Calculated properties

formula  symmetry  system  functional  remark  result  measured
ZrHfSe$_4$  -  nanosheet, uniaxial strain ε$_{yy}$ = -1.2%, y in-plane and ⊥ shortest lattice vector  GLLB-SC  -  average electron effective mass 0.32 m_0  -
LiBaGaP2  I-4m2  -  GW (G0W0@PBE)  -  calculated minimum direct band gap 0.987 eV  -
GeSi3O8  C2/m  +1% uniaxial strain along [001]  PBE  -  calculated band-gap energy 3.7 eV  -
hexagonal Al$_2$SeS  P6$_3$mc, hexagonal  -  LDA  -  average electron effective mass 0.47 m_0  -
tetragonal CaRb$_2$H$_2$Cl$_2$  P4/mmm, tetragonal  constrained to the K$_2$CaH$_2$Cl$_2$ lattice  LDA  doubtful  hole conductivity effective mass (directional harmonic mean) 1.671 m_0  -
trigonal Hf$_2$SSe$_3$  P3m1, trigonal  -  LDA (VWN)  -  calculated band-gap energy 0.2 eV  Hf2SSe3 (alloy, P-3m1): band gap 1.35 eV (300 K, optical absorption edge)
MgCdTe2  R3m  -  PBE  -  density 4.604 g/cm^3; ⟨d$_{NN}$⟩ 2.831 Å; lattice constant a 4.646 Å; lattice parameter c 22.69 Å; average nearest-neighbor distance at the 4-coordinate Te site 2.842 Å  -
colquiriite lithium calcium hexafluoroaluminate  -  -  PET-MAD-S 1.6+D3(BJ) (machine-learned potential)  -  formation energy from the elements -3.9 eV per atom  -
hexagonal CoWGe  P-62m, hexagonal  nonmagnetic calculation  PBEsol  doubtful: it includes the strain energy of another functional's geometry  energy difference ΔE relative to the calculation started from ferromagnetic (FM) order 0.97 meV per Co atom  -
monoclinic Ge$_4$SSe$_2$Te  Pm, monoclinic  +1.5% axial strain in the [010] direction  HSE06@PBE  -  calculated band-gap energy 0.8 eV  -
monoclinic HgCd$_2$MgTe$_4$  Pm, monoclinic  -2.25% axial strain in the [010] direction  PBEsol  -  lattice constant a 6.562 Å; lattice parameter b 4.494 Å; lattice parameter c 9.181 Å; density 5.889 g/cm^3; ⟨d$_{NN}$⟩ 2.793 Å; shortest Hg–X distance (X in the first shell) 2.811 Å  -
orthorhombic VWO$_4$  Cmmm, orthorhombic  -  r2SCAN  doubtful: it includes the strain energy of another functional's geometry  formation energy from the elements -2.4 eV per atom  -
orthorhombic Sn$_2$MgO$_5$  Cmcm, orthorhombic  -  LAK  -  average electron effective mass 0.29 m_0  -
trigonal Ta$_2$ZrC$_3$  P-3m1, trigonal  +1.6% axial strain in the [0001] direction  r2SCAN  -  D(E) averaged from about 0.2 eV below to about 0.2 eV above E$_F$ 0.280 states/eV per atom; elastic strain energy 4.133 meV atom⁻¹; stress along the uniaxial loading direction (positive for tension) 7.269 GPa  -
hexagonal Ir$_2$Pd$_2$GeSi  P-6m2, hexagonal  -  LDA  -  formation energy from the elements -0.2 eV per atom  -
Ni2ZrGeN4  Cm  -  PBEsol  -  density 4.636 g/cm^3; ⟨d$_{NN}$⟩ 1.857 Å; lattice constant a 10.03 Å; lattice parameter b 5.128 Å; lattice parameter c 5.580 Å; conventional unit cell angle β 122.7 °  -